Calculated properties

compound, symmetry, system, theory, remark, calculated E_gap [eV], measured
Mn₅SbO₁₂, C2/m, under biaxial strain of +2.4% in the (001) plane, PBE+D3(BJ), -, 0.0, -
PbSb₂Te₄, R3̄m, under biaxial strain of +1.5% in the (0001) plane, PBEsol0, -, 0.9, -
beta-molybdenum monoboride, -, -, vdW-DF-C09, -, 0.0, "band gap = 0 eV (β, metallic, no gap)"
B₂Al₃As₄Sb, Cm, -, LAK, -, 0.0, -
palladium diantimonide (PdSb₂), Pa3̄, -, WC, -, 0.0, "band gap = 0 eV (a metal, no gap)"
zirconium disulfide (ZrS₂), P3̄m1, under biaxial strain of -0.75% in the (0001) plane, HSE06@PBE, -, 1.5, "unstrained ZrS2 (1T, P-3m1): band gap = 1.7 eV"
BaPbTi₂O₆, Amm2, with the lattice vectors of BaPbSn₂O₆, DFT-HSE06, -, 3.9, -
hexagonal boron nitride, -, at a pressure of 1 GPa, HSE06@PBE, -, 4.7, "BN (hexagonal (α-BN), P63/mmc) at ambient pressure: band gap = 6.0 eV (approximate)"
ordered In₀.₁₂₅Ga₀.₈₇₅Se₀.₈₇₅S₀.₁₂₅, P3m1, -, r²SCAN+D3(BJ), -, 1.3, -
MgZnO2, P4/mmm, -, GW (G₀W₀@PBE), -, 3.1, "MgZnO2 (alloy, P63mc): band gap = 4.5 eV (film)"
WMoS2Se2, P-6m2, -3% biaxial strain in the (0001) plane, HSE06@PBE, -, 1.3, "WMoS2Se2 (alloy, P63/mmc): optical gap = 1.74 eV (nanostructure, UV-Vis absorbance)"
VMoSeTe₃, P3m1, -, DFT-r2SCAN, doubtful: so small a gap may close between the k-points, 0.1, -
Ga2AsCl, Pmn21, -, DFT-PBEsol, -, 0.9, -
GeSn2N4, P21/m, +3% uniaxial strain along [001], DFT-PBEsol, -, 0.4, -
Tl₃SbS₃, R3m, under uniaxial strain of +1.5% in the [112̄0] direction, HSE06@PBE, -, 1.7, unstrained Tl3SbS3 (R3m): band gap = 1.48 eV (direct)
L10 iron palladium, P4/mmm, FM, DFT-PBE, -, 0.0, -
SnSiO4, Pc, -1% biaxial strain in the (001) plane, DFT-r2SCAN, -, 3.3, -
sulvanite-type copper niobium sulfide, -, -, DFT-HSE06, -, 2.7, -
BaB2ZrO6, R-3, +1% biaxial strain in the (0001) plane, HSEsol, -, 5.9, -
TaNbB2, R-3m, on the lattice of TaWB2, vdW-DF-cx, -, 0.0, -
IrPdNiSi₆, Imm2, -, DFT-PBEsol, -, 0.0, -
ordered Sn₀.₂Si₀.₈C, P3m1, -, GW (G₀W₀@PBE), -, 1.7, -
TiSiC2, P63mc, -1.5% uniaxial strain along [0001], BLYP, -, 1.3, -
ordered ZrS₁.₂₅Se₀.₇₅, -, "two-dimensional crystal, both in-plane lattice constants changed by +1.6%", RPBE, -, 0.8, -
chalcopyrite cadmium germanium arsenide, -, -, DFT (LDA), -, 0.0, band gap = 0.57 eV
BaSr₂TiCrO₈, R3m, -, DFT-HSE06, -, 2.7, -
GeSi₂N₄, Pm, under biaxial strain of +3% in the (001) plane, HSE06@PBE, -, 4.7, -
ordered Ca₀.₅Sr₀.₅TiO₃, P4mm, -, DFT-HSE06, -, 3.3, -
ordered SrZr₀.₅Ti₀.₅O₃, P4mm, with the lattice vectors of Ba₂ZrTiO₆, DFT-PBE, -, 2.6, -
lithium oxide (Li₂O), Pn3̄m, -, GW (G₀W₀@PBEsol), -, 4.4, Li2O (Fm-3m): band gap = 8.0 eV (single crystal)
ordered W₀.₅Mo₀.₅S₂, P6̄m2, at a pressure of 1 GPa, PBE+D3(BJ), -, 0.7, "W0.5Mo0.5S2 (alloy, P63/mmc) at ambient pressure: band gap = 1.4 eV (photoluminescence at ambient conditions)"
RuIn3, P42/mnm, +1.5% uniaxial strain along [110], HSE06@PBE, "doubtful: the step to a band edge, which was taken from another method's bands, may not hold here", 0.5, -